r2SCAN meta-GGA gives Fe1 La1 Ru1 Si2 (No. 119) a ΔH_f of -0.67 eV per atom.

HSE06 hybrid DFT gives LiOH (Ama2) a computed energy gap of 6.61 eV.

the RPA on formation and cohesion (on PBEsol's orbitals) gives Ca3 Hg1 Tl1 (No. 107) a random-phase-approximation (RPA) formation energy of -0.41 eV per atom and a RPA cohesive energy of 1.81 eV per atom.

r2SCAN meta-GGA predicts that Dy3 S3 Te2 (No. 12) has a volume per atom of 28.5 A^3/atom.

r2SCAN+U predicts that Cu1 F6 Ni1 (No. 2) has a frozen-geometry energy gain of ferromagnetic over antiparallel order of -80.9 meV per magnetic atom, a shift in FM stabilisation energy relative to antiparallel order for each 1% of volume expansion of -1.77 meV per magnetic atom, a volume change on going from antiparallel to parallel spin order of -1.19 % and a ratio of local moment magnitudes in the ferromagnetic state to those in the antiferromagnetic state of 1.06.

r2SCAN meta-GGA gives Al2 Cd1 Ge1 N4 (No. 36) a ΔH_f of -0.79 eV per atom.

HSE06 hybrid DFT predicts that Ba3 S4 Sn1 (No. 160) has a computed minimum direct energy gap of 2.07 eV.

r2SCAN meta-GGA gives SrAlF5 (P21) a volume per atom of 12.1 A^3/atom. Experimentally, SrAlF5 (P21/c) has a volume of 12.76 Å³/atom (295 K, diffraction).

r2SCAN+U predicts that Cs7 F11 V2 (No. 139) has an energy change from FM to the most stable non-FM ordering of -17 meV per magnetic atom.

r2SCAN+rVV10 gives CsHgCl3 (P3121) a volume per atom of 30.8 A^3/atom. In the lab, CsHgCl3 (P21/c) shows a volume of 31.11 Å³/atom (diffraction).

r2SCAN meta-GGA predicts that As2 Hg1 Sr2 (No. 72) has a ΔH_f of -0.98 eV per atom.

the RPA on formation and cohesion (on PBEsol's orbitals) gives Pd3In (Pm-3m) a RPA cohesive energy of 3.73 eV per atom.

r2SCAN meta-GGA gives Be1 F4 Na1 Rb1 (No. 143) a ρ of 3.26 g/cm^3, an E_hull (compound itself excluded from the hull) of 16 meV/atom and an E_coh of 4.57 eV per atom.

r2SCAN meta-GGA gives Ga1 La1 Pt1 (No. 62) (nonmagnetic calculation) a ρ of 10.35 g/cm^3, an E_coh of 5.27 eV per atom and an electronic DOS g(E_F) of 0.50 per eV per atom.

r2SCAN+D4 predicts that S1 Sb2 Te2 (No. 164) has a volume per atom of 30.4 A^3/atom.

r2SCAN+U gives MnWO4 (F-43m) a ΔH_f of -2.13 eV per atom. Experiment gives MnWO4 (monoclinic, P2/c) a formation enthalpy of -1305 kJ/mol, or -2.254 eV/atom (298 K).

r2SCAN meta-GGA gives Tc2As3 (P-1) a ΔH_f of -0.32 eV per atom.

DFT (PBEsol) gives B2 Ca1 Rh3 (No. 191) an isochoric thermal pressure coefficient γ_V at room temperature calculated with PBEsol of 5.13 MPa/K.

r2SCAN meta-GGA gives Co5 H3 (No. 12) a magnetic moment per atom of 0.97 μ_B/atom.

r2SCAN+rVV10 predicts that In1 K2 Sc1 Se4 (No. 10) has a magnetic moment per atom of 0.00 μ_B/atom.

HSE06 hybrid DFT predicts that I4 Pt1 Sr3 (No. 176) has a computed minimum direct energy gap of 0.29 eV.

r2SCAN meta-GGA gives Al2 As7 Y6 (No. 148) a volume per atom of 23.9 A^3/atom.

DFT (PBE) predicts that hafnium titanate (No. 13) has a magnetic moment per atom of 0.00 μ_B/atom.

r2SCAN meta-GGA predicts that Na2 O4 Pb1 Ti1 (No. 7) (nonmagnetic calculation) has a computed energy gap of 3.26 eV.

r2SCAN+U+rVV10 gives manganese chloride (No. 60) an average altermagnetic spin splitting of 0.050 eV and an altermagnetic (AM) stabilisation energy ΔE = min(E_non-AM) − min(E_AM) of 9.5 meV per magnetic atom.

r2SCAN+U gives TlCa2MnO5 (Ima2) a magnetic moment per atom of 0.00 μ_B/atom.

r2SCAN+rVV10 predicts that barium monofluorophosphate (No. 62) has a ρ of 4.41 g/cm^3, an E_hull (compound itself excluded from the hull) of 6 meV/atom and an E_coh of 5.70 eV per atom.

r2SCAN meta-GGA gives Lu1 Ni2 Sb2 V1 (No. 122) a maximum on-site magnetic moment of 2.02 μB, a net magnetization of 0.21 T, an abs(P(E_F)) of 98 % and an energy change from FM to the most stable non-FM ordering of 30 meV per magnetic atom.

DFT (PBEsol) gives Heusler YPd2Bi (compare: mixture) a V_0 (PBEsol) of 19.93 A^3/atom and a PBEsol formation enthalpy ΔH_f at 0 K of -0.759 eV per atom.

r2SCAN meta-GGA gives YOsIrB2 (F222) (no spin) a ΔH_f of -0.72 eV per atom.

r2SCAN+rVV10 gives BaAg2O4 (Cmmm) a ρ of 5.87 g/cm^3, an E_hull (compound itself excluded from the hull) of 97 meV/atom and an E_coh of 3.88 eV per atom.

r2SCAN+rVV10 predicts that barium tetrafluoroberyllate (No. 216) has a ΔH_f of -3.77 eV per atom.